| formula | space group | experiment | functional | remark | result |
|---|---|---|---|---|---|
| spinel manganese thiochromite | - | a = 10.06 Å (spinel) | r2SCAN+D4 | - | cell length a 10.058 Å |
| gamma-Ge3N4 | Fd-3m | a = 8.213 Å (powder, X-ray diffraction) | vdW-DF3-opt2 | - | cell length a 8.268 Å |
| Co2FeSi | Fm-3m | a = 5.64 Å (Heusler) | B3LYP | - | cell length a 5.677 Å |
| hexagonal chromium disilicide | - | a = 4.428, c = 6.369 Å (hexagonal C40) | BEEF-vdW | - | cell length a 4.397 Å; lattice parameter c 6.348 Å |
| SrMg3SiN4 | I4_1/a, tetragonal | a = 11.495, c = 13.512 Å (293 K, diffraction) | DFT (r2SCAN) | - | cell length a 11.519 Å; lattice parameter c 13.543 Å |
| alpha-alumina | R-3c, rhombohedral | a = 4.75, c = 12.97 Å (corundum, 298 K) | optB88-vdW | - | cell length a 4.797 Å; lattice parameter c 13.077 Å |
| beta-lithium aluminide | - | a = 6.373 Å (cubic) | revPBE | - | cell length a 6.407 Å |
| AlCl3 (aluminum chloride) | C2/m, monoclinic | a = 5.914, b = 10.234, c = 6.148 Å (diffraction structure refinement, on the paper's own axes) | r2SCAN+D3 | - | cell length a 5.927 Å; lattice parameter b 10.259 Å; lattice parameter c 6.146 Å; interaxial angle β 108.28 ° |
| ZnSe (zinc selenide) | - | a = 5.667 Å (cubic) | SCAN | - | cell length a 5.648 Å |
| InAlP2 | I-42d, tetragonal | - | DFT (PBE) | - | cell length a 5.727 Å; lattice parameter c 11.402 Å |
| monoclinic dicopper tin trisulfide | - | a = 6.65, b = 11.53, c = 6.66 Å (powder, on the paper's own axes) | DFT (r2SCAN) | - | cell length a 6.643 Å; lattice parameter b 11.510 Å |
| PtCu3 | Pm-3m, cubic | a = 3.68 Å (cP4) | AM05 | - | cell length a 3.664 Å |
| 1T-hafnium ditelluride | P-3m1, trigonal | a = 3.951, c = 6.658 Å | RPBE | it relaxed far from the starting structure | cell length a 4.044 Å; lattice parameter c 9.075 Å |
| antifluorite magnesium stannide | Fm-3m, cubic | a = 6.75 Å (300 K) | DFT (PBE) | - | cell length a 6.816 Å |
| spinel sodium tungstate | - | a = 9.122 Å (cubic spinel, ceramic, 300 K, powder XRD) | RPBE | - | cell length a 9.422 Å |
| GdIr2 | Fd-3m, cubic | a = 7.55 Å (C15 Cu2Mg type) | DFT (PBEsol) | - | cell length a 7.512 Å |